Crystal, Symmetry, Case, Method, Remark, Result, lab value
SnGe4Si, Cm, -, MACE-MPA-0 (machine-learned potential), -, elastic Debye temperature θD 293.9 K, -
Ca4Mg2CoRh3, C2, -, MACE-MPA-0 (machine-learned potential), -, Voigt–Reuss–Hill shear modulus 24.53 GPa; Hill-averaged Young's modulus 63.70 GPa; highest Γ-point phonon frequency of the simulation cell 266.5 cm^-1; alloy formation enthalpy from the Immm parent compounds Ca2MgRh2 and Ca2MgCo2 8.857 meV atom⁻¹; polycrystalline Poisson's ratio ν (Hill average) 0.298; polycrystalline longitudinal sound velocity 4.435 km s⁻¹, -
Cs2BeO2, C2/m, "neutral Cs vacancy (5-fold site), 30-atom cell", r²SCAN+rVV10, -, net μ_spin per cell 1 Bohr magnetons; maximum local spin moment 0.249 Bohr magnetons, -
YB, Cmcm, "(100) surface, 5.3 Å film", HISS, doubtful: it includes the strain energy of another functional's geometry, γ_surf 1.76 J/m², -
Sr2CaPt7Al2, R-3m, -, PET-OMAD-S (machine-learned potential), -, K0 127 GPa, -
ZnAs2, P43212, "In substituting for Zn, 1 in 16", DFT (r2SCAN), -, lattice parameter a 5.407 Å; lattice parameter c 19.40 Å; average bond length at the dopant site (4 nearest neighbors) 2.636 Å; relative change in volume per atom 1.354 %, -
HgMg2CdTe4, Cm, -, PET-OMat-S (machine-learned potential), -, atomic volume 35.5 Å3/atom, -
beta-Li3TaO4, -, -, B1WC, -, calculated largest eigenvalue gap in the neighborhood of the Fermi level 5.968 eV; calculated energy separation between the highest filled and lowest empty states 5.968 eV, smallest direct gap = 4.85 eV (diffuse reflectance)
Mo4S5SeTe2, Pm, "neutral Li in an interstitial position, 24-atom cell", DFT (LDA), -, calculated largest eigenvalue gap in the neighborhood of the Fermi level 0.530 eV; calculated energy separation between the highest filled and lowest empty states 0.000 eV, -
Hf2CuGe(001) slab, P21/m, 14.0 Å film, HSEsol, -, WF 3.49 eV, -
GaS, R-3m, "Ta substituting for Ga, 1 in 14", rVV10, -, net μ_spin per cell 2 Bohr magnetons; maximum local spin moment 0.865 Bohr magnetons, -
Sc5N4, R-3m, "neutral Sc vacancy (site 1 of 3), 36-atom cell", DFT (LDA), -, D(E) averaged from about 0.4 eV below to about 0.4 eV above EF 0.213 states/eV per atom, -
ZrMo2VS8, Imm2, "W substituting for Mo, 1 in 4", DFT (PBEsol), doubtful: it includes the strain energy of another functional's geometry, substitutional energy 0.01 eV, -
TaZn2Al5, C2/m, "V substituting for Ta, 1 in 4", vdW-DF-cx, doubtful: it includes the strain energy of another functional's geometry, substitutional energy 0.11 eV, -
La2AlSi(100) slab, P21/m, 11.7 Å film, WC, -, WF 3.46 eV, -
Ti2Pt2Se7Te, Pm, "Fe substituting for Pt (next to 5 Se and 1 Te), 1 in 4", r²SCAN+rVV10, -, substitutional energy 0.77 eV, -